Calculated properties

Formula  Symmetry  Theory  Result  measured
Na3Pd5F12  C2/m  r²SCAN  atomic volume 14.2 Å³ per atom  -
Rb2PtNpO6  I4/mmm  r²SCAN  CIELAB lightness L* 57; CIELAB red-green coordinate a* 4; CIELAB b* 10; metric chroma C*$_{ab}$ 11  -
monoclinic KMgInP$_{2}$  C2/m, #12  r²SCAN+rVV10  electron effective mass along b 0.12 m0; conduction-band effective mass at 17° from the normal to the (001) plane 0.34 m0; electron effective mass along a direction 17° from [100] 0.42 m0  -
monoclinic YPt$_{2}$Sn  P2$_{1}$/m, #11  r²SCAN  Y-site V$_{zz}$ 0.73 ×10²¹ V/m²; η of the EFG at Y 0.61; Sn-site V$_{zz}$ -5.83 ×10²¹ V/m²; η of the EFG at Sn 0.76  -
triclinic AgBi$_{3}$O$_{2}$(PO$_{4}$)$_{2}$  P1, #1  r²SCAN  CBM effective mass 1.20 m0  -
monoclinic Ni$_{4}$Pt$_{5}$  C2/m, #12  r²SCAN  distance between the nearest nickel and platinum atoms 2.62 Å  -
hexagonal K$_{3}$LiOs$_{2}$O$_{9}$  P6$_{3}$/mmc, #194  r²SCAN  Os spin moment magnitude (with SOC) 0.36 Bohr magnetons; total spin moment M$_{spin}$ with spin–orbit coupling (SOC) 1.89 μB per formula unit  -
NiPdNbTe3  P21/m  r²SCAN+rVV10  CIELAB lightness L* 72; CIELAB red-green coordinate a* 0.00; CIELAB b* -2; metric chroma C*$_{ab}$ 2  -
rhombohedral Ba$_{2}$SrNp$_{3}$N$_{8}$  R3m, #160  r²SCAN  calculated energy band gap 1.08 eV  -
triclinic AmI$_{4}$  P$\bar{1}$, #2  r²SCAN+rVV10  calculated E$_{gap}$ with SO coupling 0.00 eV  -
monoclinic CoC$_{4}$O$_{4}$·4H$_{2}$O  C2/c, #15  r²SCAN+U+rVV10  m* of holes at 4° from the c-axis 1.4 m0; hole mass along the b-axis 2.1 m0; effective mass of holes at 4° to the bc-plane normal 5.2 m0  -
rhombohedral AuHfN  R$\bar{3}$m, #166  r²SCAN  enthalpy of formation -1.23 eV atom⁻¹  -
orthorhombic Ni$_{2}$InAs  Pbcm, #57  r²SCAN  elastic constant C$_{44}$ 79.1 GPa; elastic constant C$_{55}$ 66.6 GPa; elastic constant C$_{66}$ 32.3 GPa  -
triclinic Ga$_{2}$O(PO$_{4}$)  P$\bar{1}$, #2  r²SCAN  energy above the hull (EAH) 62 meV/atom; E$_{coh}$ 5.03 eV atom⁻¹; crystal density 4.88 g/cm^3  -
monoclinic CsAlF$_{4}$·2H$_{2}$O  C2/c, #15  r²SCAN  enthalpy of formation -2.36 eV atom⁻¹  -
orthorhombic MoCo$_{2}$Ge$_{3}$  Pmc2$_{1}$, #26  r²SCAN  Ge 4p electron count per atom (filled states) 2.8; occupied Ge 4p band center relative to the Fermi level -3.40 eV  -
C9H4N2O4Pb  P21/c  r²SCAN+rVV10  m*$_{h}$,∥c 1.2 m0  -
tetragonal Y$_{7}$Zn  P4/mmm, #123  r²SCAN  atomic volume 30.8 Å³ per atom  -
trigonal RbHo(SeO$_{4}$)$_{2}$  P$\bar{3}$, #147  r²SCAN  distance between the nearest selenium and oxygen atoms 1.61 Å; distance between the nearest holmium and oxygen atoms 2.22 Å; distance between the nearest rubidium and oxygen atoms 3.18 Å  -
HfTi2Ir2In3  Amm2  r²SCAN  rigidity modulus 71.4 GPa; tensile modulus 184 GPa; Poisson's ratio 0.29; crystal density 11.3 g/cm^3; bulk modulus 146 GPa; A$_{U}$ 0.11  -
YPt2B  P6222  r²SCAN  ratio of absorption cross-section to particle volume for a small sphere suspended in water at wavelengths of 400 to 700 nm 15 μm²/μm³; ratio of absorption cross-section to particle volume for a small sphere suspended in water at wavelengths of 700 to 1350 nm 4.7 μm²/μm³  -
V12Ge3Sb  Pmmm  r²SCAN  mean atoms-in-molecules (AIM) charge on V 0.46 e; mean atoms-in-molecules (AIM) charge on Ge -1.37 e; mean atoms-in-molecules (AIM) charge on Sb -1.41 e  -
V2NiGa  Immm  r²SCAN  elastic constant C$_{44}$ 101 GPa; elastic constant C$_{55}$ 129 GPa; elastic constant C$_{66}$ 89.7 GPa  -
monoclinic K$_{2}$CaCl$_{6}$  C2/m, #12  r²SCAN+rVV10  magnitude of the Ca quadrupole coupling constant 2.67 MHz; max. NQR freq. (Ca) 0.540 MHz  -
tetragonal Na$_{2}$EuSiO$_{4}$  I$\bar{4}$2m, #121  r²SCAN  density-of-states mass of conduction electrons 0.27 m0; effective density of states at the conduction band edge at 300 K 3.5e+18 cm⁻³; spacing of the two lowest conduction bands in the spin channel of the CBM 0.85 eV; exchange splitting between the conduction band minima of the two spin channels 0.32 eV; m$_{h}$* (DOS) 38 m0; VB effective density of states at 300 K 5.9e+21 cm⁻³  -
CdI2-type magnesium iodide  P$\bar{3}$m1, #164  r²SCAN+rVV10  band-gap shift per unit pressure -135 meV/GPa; calculated V(dE_g/dV) 2.21 eV; calculated hydrostatic deformation potential of the lowest direct gap (dE/d ln V) -0.14 eV; bulk modulus 16.4 GPa  -
CrO3  Pnma  r²SCAN+rVV10 shifted to the HSE06 gap  n (E ∥ a, λ = 589 nm) 2.27; refractive index at 589 nm for light polarized along b 2.51; refractive index for 589 nm light polarised parallel to the c-axis 2.41  CrO3 (Ama2): refractive index = 1.634 (film, at 193 nm)
Cr2RhIr  I4/mmm  r²SCAN  Cr spin moment magnitude (with SOC) 2.75 Bohr magnetons  -
monoclinic Hf$_{3}$ZrSi$_{4}$  Pm, #6  r²SCAN  calculated energy band gap 0.00 eV  -
cubic SrCaMgGa  F$\bar{4}$3m, #216  r²SCAN  bulk elastic modulus 30 GPa  -
La2MgTiO6  P21/c  r²SCAN  atomic volume 12.2 Å³ per atom  volume = 12.10 Å³/atom (diffraction)
cubic Nb$_{6}$PtAl  Pm$\bar{3}$, #200  r²SCAN  net spin moment 0.10 Bohr magnetons per atom  -